{"formula": "monoclinic Cu2BI5", "sg": "C2, no. 5", "xc": "r2SCAN+rVV10", "heat of formation [eV atom⁻¹]": -0.09}
{"formula": "tetragonal titanium digermanide (TiGe2)", "sg": "I4/mmm, no. 139", "measured": "TiGe2 (TiSi2 type, Fddd): density = 6.69 g/cm³ (X-ray)", "xc": "r2SCAN", "density [g/cm3]": 6.66, "crystal binding energy relative to isolated atoms [eV atom⁻¹]": 4.35, "Fermi-level density of states [per eV per atom]": 0.82}
{"formula": "tetragonal LaAu2Al2", "sg": "P4/nmm, no. 129", "xc": "r2SCAN", "theoretical E_gap [eV]": 0.00}
{"formula": "tetragonal BaSr4In2Bi", "sg": "I4/mcm, no. 140", "xc": "r2SCAN+rVV10", "density [g/cm3]": 4.99, "ΔE vs. competing phases [meV/atom]": 29, "crystal binding energy relative to isolated atoms [eV atom⁻¹]": 2.89, "Fermi-level density of states [per eV per atom]": 0.63}
{"formula": "TiNbAs", "sg": "I4/mmm", "xc": "r2SCAN", "density [g/cm3]": 7.33, "crystal binding energy relative to isolated atoms [eV atom⁻¹]": 5.38, "Fermi-level density of states [per eV per atom]": 0.59}
{"formula": "tetragonal Zn2SiS4", "sg": "I-4, no. 82", "xc": "r2SCANh", "theoretical minimum vertical gap between the valence and conduction bands [eV]": 4.02, "density [g/cm3]": 3.40, "ΔE vs. competing phases [meV/atom]": 27}
{"formula": "tetragonal RbMnCl4", "sg": "P4/mmm, no. 123", "xc": "r2SCAN+U", "density [g/cm3]": 2.63, "ΔE vs. competing phases [meV/atom]": 112, "Fermi-level density of states [per eV per atom]": 0.11}
{"formula": "tetragonal K2CuNiF6", "sg": "I4/mmm, no. 139", "xc": "r2SCAN", "theoretical E_gap [eV]": 0.16}
{"formula": "hexagonal Mn3Co3B2C", "sg": "P-62m, no. 189", "xc": "r2SCAN", "net magnetization [μB/atom]": 1.42}
{"formula": "cubic Hf2CoCu", "sg": "Fm-3m, no. 225", "xc": "PBE", "maximum local magnetic moment [μ_B]": 0.60, "Js [T]": 0.00, "magnitude of the spin polarisation of the Fermi-level density of states [%]": 0.0, "energy gain of the FM state over the most stable alternative spin configuration [meV per magnetic atom]": -9}
{"formula": "Cs4Ti2Si2S11", "sg": "P1", "case": "no spin", "xc": "r2SCAN+rVV10", "heat of formation [eV atom⁻¹]": -1.31}
{"formula": "hexagonal aluminum monoselenide (AlSe)", "sg": "P6_3/mmc, no. 194", "case": "ISPIN = 1", "xc": "r2SCAN+rVV10", "theoretical minimum vertical gap between the valence and conduction bands [eV]": 2.66}
{"formula": "monoclinic zinc phosphorus trisulfide (Zn2P2S6)", "sg": "C2/m, no. 12", "xc": "HSE06", "theoretical minimum vertical gap between the valence and conduction bands [eV]": 3.58}
{"formula": "orthorhombic CaBiO2I", "sg": "Cmcm, no. 63", "xc": "r2SCAN+rVV10", "density [g/cm3]": 6.39, "ΔE vs. competing phases [meV/atom]": -73, "crystal binding energy relative to isolated atoms [eV atom⁻¹]": 4.43}
{"formula": "Cs2InIO6", "sg": "Fm-3m", "xc": "r2SCAN+rVV10", "density [g/cm3]": 6.85, "ΔE vs. competing phases [meV/atom]": 240, "crystal binding energy relative to isolated atoms [eV atom⁻¹]": 3.40, "Fermi-level density of states [per eV per atom]": 0.13}
{"formula": "monoclinic K2AgCuF6", "sg": "C2/m, no. 12", "xc": "r2SCAN", "heat of formation [eV atom⁻¹]": -2.24}
{"formula": "orthorhombic lithium hydrosulfide (LiHS)", "sg": "I222, no. 23", "measured": "LiHS (phase not stated): formation enthalpy = -254.4 kJ/mol", "xc": "r2SCAN", "heat of formation [eV atom⁻¹]": -0.85}
{"formula": "hexagonal gadolinium trihydride (GdH3)", "sg": "P6_3/mmc, no. 194", "measured": "GdH3 (P-3c1): volume = 10.13 Å³/atom (diffraction)", "xc": "r2SCAN", "V/N [A^3/atom]": 10.0}
{"formula": "trigonal InGeAsSe", "sg": "P-3m1, no. 164", "xc": "HSE06", "theoretical E_gap [eV]": 0.77}
{"formula": "rhombohedral Mn2NI", "sg": "R-3m, no. 166", "xc": "r2SCAN with spin-orbit coupling in second variation", "orbital contribution μL to the moment of the most magnetic atom in r²SCAN [μ_B]": 0.002}
{"formula": "monoclinic Cs7Fe2Cl11", "sg": "C2/m, no. 12", "xc": "r2SCAN+U+rVV10", "net magnetization [μB/atom]": 0.00}
{"formula": "tetragonal Hf3Te2", "sg": "I4/mmm, no. 139", "xc": "r2SCAN+rVV10", "net magnetization [μB/atom]": 0.00}
{"formula": "K2NaIrF6", "sg": "Fm-3m", "xc": "G0W0 from r2SCAN", "theoretical Eg,dir − Eg (G0W0, no excitonic effects) [eV]": 0.00}
{"formula": "monoclinic MnSc2CrO7", "sg": "C2/m, no. 12", "xc": "r2SCAN+U", "net magnetization [μB/atom]": 0.45}
{"formula": "monoclinic NbVSe4", "sg": "P2/m, no. 10", "xc": "r2SCAN", "net magnetization [μB/atom]": 0.00}
{"formula": "tetragonal CaHo2S4", "sg": "I-42d, no. 122", "case": "ISPIN = 1", "xc": "PBE", "heat of formation [eV atom⁻¹]": -2.08}
{"formula": "tetragonal KLi4BaSb3", "sg": "P4/mmm, no. 123", "xc": "r2SCAN+rVV10", "heat of formation [eV atom⁻¹]": -0.79}
{"formula": "tetragonal Cr4Pt3Ge", "sg": "P4/mmm, no. 123", "xc": "PBE", "V/N [A^3/atom]": 14.3}
{"formula": "cubic cesium hexafluorostannate (Cs2SnF6)", "sg": "Fm-3m, no. 225", "xc": "r2SCAN", "net magnetization [μB/atom]": 0.00}
{"formula": "rhombohedral lutetium tungstate (Lu2W3O12)", "sg": "R32, no. 155", "xc": "HSE06", "theoretical E_gap [eV]": 5.62}
{"formula": "rhombohedral Na4Ni3FeO8", "sg": "R-3m, no. 166", "xc": "r2SCAN+U", "heat of formation [eV atom⁻¹]": -1.44}
{"formula": "Cr7O12", "sg": "P312", "xc": "r2SCAN+U", "V/N [A^3/atom]": 9.5}